At the r²SCAN level, Al15Mg8CuO32 (R-3m, no. 166) (remark: the magnetic order is undecided) shows a net magnetization of 0.04 μ_B/atom. At the r2SCAN+rVV10 level, the (1 0 1) face of RhAgTe4 (P2/m, no. 10) shows an E_vac − EF of 5.02 eV. At the r²SCAN level, inverse perovskite InLa3O shows a net magnetization of 0.00 μ_B/atom. At the an estimate of Ce³⁺'s light (r2SCAN+U ΔSCF and a learned potential's force constants, scaled to measurement) level, Ba2Mg2P2O11Se (P21/c, no. 14) shows an estimated Ce³⁺ 5d→4f emission energy of 3.87 eV. At the r2SCAN+rVV10 level, the (0001) face of MgSb2Te4 (R-3m, no. 166) shows an ionization energy of 4.99 eV. At the r²SCAN level, GaIr2La2 (Cmce, no. 64) shows a net magnetization of 0.00 μ_B/atom. According to r²SCAN, a neutral Ga vacancy defect in Ga9Ir3Ho2 (Cmcm, no. 63) (Ga-rich) has a formation energy of 2.00 eV. According to an independent-particle absorption spectrum with spin-orbit coupling (r2SCAN, with HSE06's shift), BiSb3S6 (P21/m, no. 11) (gap: HSE06, wavelength: 589, thickness: 500) has a computed optical absorption edge minus bandgap (with SOC) of 0.26 eV, a refractive index at 589 nm including spin-orbit coupling of 4.38 and a SOC-included refractive-index anisotropy Δn at 589 nm of 0.956. At the r²SCAN level, Mn3Mg8O11 (R-3m, no. 166) shows a max. atomic moment of 4.19 μ_B, a volume magnetization μ0M of 0.00 T and an energy gain of the FM state over the most stable alternative spin configuration of -68 meV per magnetic atom. According to r²SCAN, Al16Fe3Y4 (Pm, no. 6) has a formation enthalpy of -0.34 eV per atom. According to HSE06+D3, Ga2CuAsSe2 (I-4m2, no. 119) has a computed Eg (direct) of 1.04 eV, a computed energy gap including spin-orbit interaction of 0.95 eV, a mass density of 5.61 g cm⁻³ and an energy above the convex hull of competing phases of 15 meV/atom. At the r²SCAN level, CsCl-type CoTi shows a K0 of 160 GPa. When CoTi (Pm-3m) is measured, the bulk modulus is 154 GPa.